## ordered Hf0.25Zr0.75C (Pm-3m)
GGA-PBEsol results
heat of formation: -0.9 eV atom⁻¹

## Nb9O (P-3m1)
r²SCAN results
shear modulus: 52 GPa
Young's modulus of elasticity: 142 GPa

## BSe (P63/mmc)
HSE results
heat of formation: -0.2 eV atom⁻¹

## ordered CdTe0.5Se0.25S0.25 (I-4)
HSE06+D3 results
calculated E_g: 1.6 eV

## Ag2TiNb2O6F4 (Pc)
r²SCAN results
mean atomic volume: 13 Å³ per atom

## SnONH (R3m)
r2SCAN+rVV10 results
magnetization M: 0.0 μB/atom

## Fe3Al13 (R3c), (11-20) surface, no spin
r²SCAN results
work function Φ: 4.2 eV

## Ti5NiCd2 (P4mm)
r²SCAN results
heat of formation: -0.1 eV atom⁻¹

## ErTa7O19 (P-6c2)
r²SCAN results
remark: 4f moments left out
magnetization M: 0.0 μB/atom

## YGaO3 (Pna2_1), no spin
HSE results
mean atomic volume: 13 Å³ per atom

## Ba2In2O5 (I4_122)
r²SCAN results
calculated E_g: 0.9 eV
experiment: Ba2In2O5 (Ima2): optical gap = 2.94 eV (at an unstated temperature, by diffuse reflectance spectroscopy, on a polycrystal)

## TaW2Mo (Immm), dilute Cu solute
r²SCAN results
solution energy of Cu relative to its pure element: 1.85 eV
enthalpy of solution of Cu at saturation: 1.85 eV
ΔV per Cu atom: -2.6 Å3
enthalpy of solution at saturation relative to that from the pure element: 0.00 eV

## Ti3Ir2SnO (Fd-3m)
r²SCAN results
mean atomic volume: 15 Å³ per atom

## ordered MgBe3Te1.5Se2.5 (Pm)
derived from a search for surface states (r2SCAN+rVV10) results
remark: may differ on a face or cut of like energy
semilocal E_g(surface)/E_g(bulk): 96 %

## Bi3RuNb12O36 (Pm)
r²SCAN results
remark: the magnetic order is undecided
maximum magnetic moment on an individual atom: 3.36 μ_B
J_s: 0.09 T
energy gain of the FM state over the most stable alternative spin configuration: 0.0 meV per magnetic atom

## Ir2Si3Se3 (R-3)
r2SCAN+rVV10 results
heat of formation: -0.6 eV atom⁻¹

## CaF2(101) (P4_2/mnm)
r²SCAN results
surface formation energy: 0.7 J/m²
experiment: CaF2 (Fm-3m): surface energy = 0.45 J/m² (298 K)

## ZnIn2SiP4 (Pc), (210) surface
r2SCAN+rVV10 results
surface formation energy: 0.9 J/m²

## Ni11CuSn2Te2Se2 (P4mm)
r²SCAN results
remark: the magnetic order is undecided
magnetization M: 0.1 μB/atom

## GdAg8Cd2AuGe4Te8Se8 (C2)
r2SCAN+rVV10 results
remark: the magnetic order is undecided
magnetization M: 0.2 μB/atom

## MnV2S3 (P6_3/mcm)
HSE results
calculated E_g: 2.9 eV

## Zr2VAl3 (R-3m)
r²SCAN results
shear modulus: 94 GPa
Young's modulus of elasticity: 223 GPa

## SrNiSi4O10 (P4/ncc)
HSE results
heat of formation: -2.8 eV atom⁻¹

## SrGa12O19 magnetoplumbite
r²SCAN results
shear modulus: 85 GPa
Young's modulus of elasticity: 224 GPa

## Cu4Mg4NiO9 (C2/m)
HSE results
magnetization M: 0.0 μB/atom

## TiGeSb(001) (P4/nmm), slab: large
BEEF-vdW, on RPBE's structures results
Cl adsorption energy (BEEF-vdW): -0.68 eV

## orthorhombic ZnSiN2 (Pna2_1)
TASK results
calculated E_g,dir^TASK − E_g,fund^TASK: 0.27 eV

## sainfeldite (Ca5(HAsO4)2(AsO4)2·4H2O)
r²SCAN results
calculated E_g: 4.8 eV

## Cs2WO4 (C2)
r2SCAN+rVV10 results
magnetization M: 0.0 μB/atom

## Li9Ni8Al19 (P-31m), no spin
r²SCAN results
heat of formation: -0.4 eV atom⁻¹

## KNbTe2 (P-6m2)
r2SCAN+rVV10 results
calculated density: 5.77 g/cm³
E_hull (compound itself excluded from the hull): 32 meV per atom
cohesive energy: 3.97 eV atom⁻¹

## Mn2AuTe6 (P2_1/c)
r²SCAN results
mean atomic volume: 28 Å³ per atom